Simulation summary

The (11-20) surface of delafossite ScCuO2 in R-3m (9.6 Å film) was studied in HSE06, where its calculated bandgap energy equals 3.60 eV. In the lab, bulk ScCuO2 (3-layer polytype, R-3m) shows an optical gap of 3.88 eV (powder, UV-vis absorption spectra).
Within MS-PBEl, Hf3Ti3Al2 in Pmm2 is found to have a calculated bandgap energy of 0.00 eV.
Within HSE06, a (110)-oriented surface of intermetallic TiIrCoAl in P4mm (slab thickness = 8.5 Å) is found to have a calculated bandgap energy of 0.00 eV.
Mo2SeTe3 in Pm was studied in optB86b-vdW, where its calculated bandgap energy equals 0.00 eV.